Simulation summary

Task: estimate the GGA-PBEsol result for Ag4ScY (Cmmm).
Answer: phonon-limited resistivity at 300 K 12 μΩ cm

Task: estimate the MACE-MPA-0 (machine-learned potential) result for SrNa2GeCl6 (R3).
Answer: lowest optical phonon at the zone centre (negative if imaginary) 70.33 cm⁻¹

Q: What does DFT-LDA give for PbLi3 (Fm-3m) (pressure: 3 GPa)?
A: The lowest optical phonon at the zone centre (negative if imaginary) is 234.1 cm⁻¹.

Q: What does SevenNet-l3i5 (machine-learned potential) give for Hf2Sc2O7 (Fd-3m)?
A: The bulk modulus is 168 GPa.

Q: What does r2SCAN meta-GGA give for NaYSTe (R3m) (cell parameters taken from YInSTe)?
A: The computed band gap is 1.8 eV.

Task: estimate the r2SCAN meta-GGA result for Au2BrI (P-421m) (+1% uniaxial strain along [110], other dimensions held).
Answer: computed band gap 1.9 eV

Q: What does SevenNet-0 (machine-learned potential) give for Pd5PtAs (P4/mmm)?
A: The bulk modulus is 160 GPa.

Task: estimate the GAM result for LaRhGe3 (Fmm2).
Answer: computed band gap 0.0 eV
In the lab, LaRhGe3 (I4mm) shows a band gap of 0 eV (a metal, no gap).

Q: What does GGA-PBEsol give for Na2LaBiS4 (P2/m) (+1.5% uniaxial strain along [100]) (remark: without LO-TO splitting)?
A: The highest zone-center phonon is 257 cm⁻¹.

Q: What does HSE12s give for RuW2Ti (Immm)?
A: The computed band gap is 0.0 eV.

Task: estimate the HSE06 hybrid DFT result for MgZrCuAg (F-43m) (remark: doubtful: it includes the strain energy of another functional's geometry).
Answer: formation energy -0.1 eV per atom

Task: estimate the r2SCAN meta-GGA result for ZrHfSi2O8 (I-4).
Answer: volume 10 Å³ per atom

Q: What does MACE-MPA-0 (machine-learned potential) give for AgNaSe (Cmme) (remark: doubtful: it relaxed to a cell whose proportions differ from the given one's by over 8%)?
A: The shear modulus (Hill average) is 5.79 GPa, the Young's modulus (Hill average) is 16.08 GPa, the Poisson's ratio (Hill average) is 0.390, the longitudinal speed of sound in a polycrystal is 2.790 km/s, the transverse speed of sound in a polycrystal is 1.187 km/s and the elastic Debye temperature is 131.1 K.

Task: estimate the GGA-PBEsol result for ZrTiCu2Si4 (P4mm).
Answer: formation energy -0.6 eV per atom

Task: estimate the PET-OMAD-S (machine-learned potential) result for CdInAsS (R3m) (on the lattice of CdInPS).
Answer: lowest optical phonon at the zone centre (negative if imaginary) 31.82 cm⁻¹

Task: estimate the r²SCAN-L result for MgAgAuY (F-43m).
Answer: density of states within about 0.2 eV of the Fermi level 0.658 states/eV per atom and mean Fermi velocity 5.693 10⁵ m/s

Q: What does GGA-PBEsol give for TlInSeCl6 (I-4) (-2.4% uniaxial strain along [001])?
A: The mean electronic relative permittivity is 5.180 and the long-wavelength refractive index (mean over directions) is 2.276.

Task: estimate the HSE06+D3(BJ) result for Sn2ZrS4Se2 (P3m1) (pressure: 2 GPa).
Answer: volume 21 Å³ per atom

Q: What does GGA-PBEsol give for Mg2Zn2SeTe3 (R3m) (uniaxial [11-20] strain of +2%)?
A: The volume is 29 Å³ per atom.

Task: estimate the RPA@r²SCAN result for InAlSe2 (P4/mmm).
Answer: energy of mixing from InSe and AlSe in the Fm-3m structure 61.29 meV/atom

Task: estimate the TPSS result for rock-salt barium oxide (pressure: 2 GPa).
Answer: volume 21 Å³ per atom

Q: What does SevenNet-0 (machine-learned potential) give for AuAgBa2As2 (P-6m2)?
A: The bulk modulus is 45 GPa.

Task: estimate the r2SCAN meta-GGA result for L21 Mn2TiSi (remark: doubtful).
Answer: formation energy -0.4 eV per atom

Q: What does GGA-PBEsol give for Ga2Fe2YC (P4/mmm)?
A: The density of states within about 0.2 eV of the Fermi level is 0.612 states/eV per atom, the shear modulus (Hill average) is 115.9 GPa, the Young's modulus (Hill average) is 283.5 GPa, the elastic constant C11 is 370.9 GPa, the elastic constant C12 is 109.2 GPa and the elastic constant C13 is 87.36 GPa.